Al5Fe6Nb (Immm) by r²SCAN => volume 12.8 Å³ per atom
LaRbSiSe4 (P21/m) by r²SCAN+rVV10 => volume 29.6 Å³ per atom
LaPd4Pt2 (I4/mmm) by r²SCAN => volume 17.5 Å³ per atom
Sn4MnTe5 (I4) by r²SCAN+rVV10 => volume 30.4 Å³ per atom
Nb3P2 (Pnma) by r²SCAN => volume 15.9 Å³ per atom
Sn4ZnBa (Cmcm) by r²SCAN => volume 29.8 Å³ per atom
Zn4AgTi3 (Pmmm) by r²SCAN => volume 15.5 Å³ per atom
Ag3N5O6 (Cmc21) by r²SCAN => volume 12.8 Å³ per atom
IrV6Ge (Pm-3) by r²SCAN => volume 13.4 Å³ per atom
Al3CoNb3Ge2 (P-62m) by r²SCAN => volume 15.1 Å³ per atom
alpha-YbH2 by r²SCAN => volume 11.0 Å³ per atom [experiment: volume = 11.84 Å³/atom (diffraction)]
Sn2AuPdCa (P4/nmm) by r²SCAN => volume 23.1 Å³ per atom
GaRh5Sc2B2 (P4/mbm) by r²SCAN => volume 13.1 Å³ per atom [experiment: volume = 13.06 Å³/atom (diffraction)]
Rb3Cu2MgBr9 (P-3m1) by r²SCAN+rVV10 => volume 27.8 Å³ per atom
TiCoTe2 (Cmce) by r²SCAN+rVV10 => volume 22.7 Å³ per atom
Sr3Co2CmO8 (Cm) by r²SCAN+U => volume 12.7 Å³ per atom
BaCuSe2O8 (P-1) by r²SCAN+U => volume 13.8 Å³ per atom
NbPbRbO4 (P21/m) by r²SCAN => volume 22.1 Å³ per atom
FeSbS (Pbca) by r²SCAN => volume 16.3 Å³ per atom [experiment: FeSbS (P21/c): volume = 16.59 Å³/atom (diffraction)]
C2H12F6N2Si (Pnnm) by r²SCAN+rVV10 => volume 8.6 Å³ per atom
Os2Rb3Br9 (P63/mmc) by r²SCAN+rVV10 => volume 29.8 Å³ per atom
MoLiBr6 (C2/m) by r²SCAN+U+rVV10 => volume 27.6 Å³ per atom
CsMnI2Br (I4cm) by r²SCAN+U+rVV10 => volume 37.7 Å³ per atom
NbRb2Br4Cl2 (I4/mmm) by r²SCAN+rVV10 => volume 30.8 Å³ per atom